{"compound": "CsK2P", "space_group": "Fm-3m", "method": "AM05", "polycrystalline Poisson's ratio ν (Hill average)": 0.280, "longitudinal acoustic velocity (polycrystalline average) [km/s]": 3.117, "shear sound speed (polycrystalline) [km/s]": 1.722, "θ_D from elastic constants [K]": 177.1}
{"compound": "rock-salt KCl", "space_group": "Fm-3m", "experimental value": "Poisson's ratio 0.259 (298.15 K), longitudinal speed of sound 3.88 km/s (sylvite, isotropic polycrystal average), transverse speed of sound 2.175 km/s (295 K, Voigt-Reuss-Hill average of measured elastic constants), Debye temperature 230 K (approximate)", "method": "DFT-PBEsol", "polycrystalline Poisson's ratio ν (Hill average)": 0.274, "longitudinal acoustic velocity (polycrystalline average) [km/s]": 3.994, "shear sound speed (polycrystalline) [km/s]": 2.228, "θ_D from elastic constants [K]": 237.4}
{"compound": "MgBNi3", "space_group": "Pm-3m", "method": "DFT-PBEsol", "polycrystalline Poisson's ratio ν (Hill average)": 0.358, "longitudinal acoustic velocity (polycrystalline average) [km/s]": 6.119, "shear sound speed (polycrystalline) [km/s]": 2.877, "θ_D from elastic constants [K]": 431.4}
{"compound": "Au2Na", "space_group": "Fd-3m", "method": "DFT-PBEsol", "polycrystalline Poisson's ratio ν (Hill average)": 0.336, "longitudinal acoustic velocity (polycrystalline average) [km/s]": 3.347, "shear sound speed (polycrystalline) [km/s]": 1.663, "θ_D from elastic constants [K]": 205.6}
{"compound": "B1 lead(II) sulfide", "experimental value": "Poisson's ratio 0.28 (rock salt, ultrasonic sound velocity), longitudinal speed of sound 3450 m/s (300 K, ultrasonic pulse-echo), transverse speed of sound 1900 m/s (300 K, ultrasonic pulse-echo), Debye temperature 227 K (cubic, single crystal)", "method": "DFT-PBEsol", "polycrystalline Poisson's ratio ν (Hill average)": 0.268, "longitudinal acoustic velocity (polycrystalline average) [km/s]": 3.680, "shear sound speed (polycrystalline) [km/s]": 2.073, "θ_D from elastic constants [K]": 232.7}
{"compound": "cubic Co₂P (dicobalt phosphide)", "space_group": "Fm3̄m", "method": "DFT-PBE", "polycrystalline Poisson's ratio ν (Hill average)": 0.290, "longitudinal acoustic velocity (polycrystalline average) [km/s]": 7.130, "shear sound speed (polycrystalline) [km/s]": 3.877, "θ_D from elastic constants [K]": 571.9}
{"compound": "cubic NbMo", "space_group": "Pm3̄m", "experimental value": "Nb0.5Mo0.5 (alloy, bcc, Im-3m): Debye temperature 380 K (calorimetric)", "method": "DFT-PBE", "polycrystalline Poisson's ratio ν (Hill average)": 0.333, "longitudinal acoustic velocity (polycrystalline average) [km/s]": 5.925, "shear sound speed (polycrystalline) [km/s]": 2.964, "θ_D from elastic constants [K]": 385.1}
{"compound": "cubic magnesium germanide", "experimental value": "Debye temperature 492 K (from elastic constants measured by sound velocities at 80-300 K)", "method": "PET-OMAD-S (machine-learned potential)", "polycrystalline Poisson's ratio ν (Hill average)": 0.207, "longitudinal acoustic velocity (polycrystalline average) [km/s]": 5.525, "shear sound speed (polycrystalline) [km/s]": 3.357, "θ_D from elastic constants [K]": 397.6}
{"compound": "cubic Ca₃GeP", "space_group": "Pm3̄m", "method": "PW91", "polycrystalline Poisson's ratio ν (Hill average)": 0.240, "longitudinal acoustic velocity (polycrystalline average) [km/s]": 5.209, "shear sound speed (polycrystalline) [km/s]": 3.045, "θ_D from elastic constants [K]": 319.6}
{"compound": "vacancy-ordered double perovskite Rb2PtCl6", "space_group": "Fm-3m", "method": "DFT-PBEsol", "polycrystalline Poisson's ratio ν (Hill average)": 0.260, "longitudinal acoustic velocity (polycrystalline average) [km/s]": 2.468, "shear sound speed (polycrystalline) [km/s]": 1.405, "θ_D from elastic constants [K]": 155.2}
{"compound": "cubic LiBr (lithium bromide)", "space_group": "F4̄3m", "experimental value": "LiBr (Fm-3m): Poisson's ratio 0.256 (298 K, isotropic value quoted from compiled elastic data); LiBr (NaCl structure, Fm-3m): longitudinal speed of sound 3.622 km/s (polycrystal, derived from elastic constants and density, VRH average), transverse speed of sound 2.072 km/s (polycrystal, derived from elastic constants and density, VRH average); LiBr (rock salt, Fm-3m): Debye temperature 247.8 K (300 K, from elastic constants, Hill average of room-temperature elastic constants)", "method": "DFT-PBEsol", "polycrystalline Poisson's ratio ν (Hill average)": 0.367, "longitudinal acoustic velocity (polycrystalline average) [km/s]": 3.151, "shear sound speed (polycrystalline) [km/s]": 1.446, "θ_D from elastic constants [K]": 167.1}
{"compound": "rock-salt lithium chloride", "space_group": "Fm3̄m", "experimental value": "Poisson's ratio 0.217 (rock salt, 300 K, Hill average of measured single-crystal constants, ultrasonic pulse), longitudinal speed of sound 5.256 km/s (rock salt, 295 K, Hill average of measured single-crystal constants, ultrasonic pulse), transverse speed of sound 3.108 km/s (rock salt, 300 K, Hill average of single-crystal constants, ultrasonic pulse), Debye temperature 422 K (calorimetric, limit T to 0 K)", "method": "DFT-PBE", "polycrystalline Poisson's ratio ν (Hill average)": 0.214, "longitudinal acoustic velocity (polycrystalline average) [km/s]": 5.508, "shear sound speed (polycrystalline) [km/s]": 3.323, "θ_D from elastic constants [K]": 423.7}
{"compound": "NaCl (table salt)", "experimental value": "Poisson's ratio 0.26 (rocksalt), longitudinal speed of sound 4580 m/s, or 4.58 km/s (rock salt, 283 K, natural rock salt sample), transverse speed of sound 2.603 km/s (rock salt, 295 K, Hill average of measured single-crystal constants, ultrasonic pulse), Debye temperature 297 K (from measurements near half the Debye temperature)", "method": "DFT-PBEsol", "polycrystalline Poisson's ratio ν (Hill average)": 0.255, "longitudinal acoustic velocity (polycrystalline average) [km/s]": 4.620, "shear sound speed (polycrystalline) [km/s]": 2.650, "θ_D from elastic constants [K]": 313.3}
{"compound": "zinc-blende boron phosphide", "system": "under biaxial strain of +0.75% in the (110) plane", "experimental value": "unstrained BP (F-43m): Poisson's ratio 0.15 (polycrystal, derived from nanoindentation modulus and X-ray bulk modulus), Debye temperature 985 K", "method": "DFT-PBEsol", "polycrystalline Poisson's ratio ν (Hill average)": 0.126, "longitudinal acoustic velocity (polycrystalline average) [km/s]": 11.24, "shear sound speed (polycrystalline) [km/s]": 7.353, "θ_D from elastic constants [K]": 1057}
{"compound": "rock-salt strontium selenide", "method": "DFT-PBEsol", "polycrystalline Poisson's ratio ν (Hill average)": 0.235, "longitudinal acoustic velocity (polycrystalline average) [km/s]": 4.263, "shear sound speed (polycrystalline) [km/s]": 2.508, "θ_D from elastic constants [K]": 267.2}
{"compound": "cubic LiH (lithium hydride)", "space_group": "Fm3̄m", "experimental value": "Poisson's ratio 0.086 (polycrystal, 298 K, 7Li isotope, ultrasound), longitudinal speed of sound 10.05 km/s (polycrystal, 298 K, 7Li isotope, ultrasound), transverse speed of sound 6.7 km/s (polycrystal, 298 K, 7Li isotope, shock waves), Debye temperature 936 K (0 to 298 K, calorimetric, average over temperature range)", "method": "DFT-PBE", "polycrystalline Poisson's ratio ν (Hill average)": 0.076, "longitudinal acoustic velocity (polycrystalline average) [km/s]": 10.66, "shear sound speed (polycrystalline) [km/s]": 7.221, "θ_D from elastic constants [K]": 1173}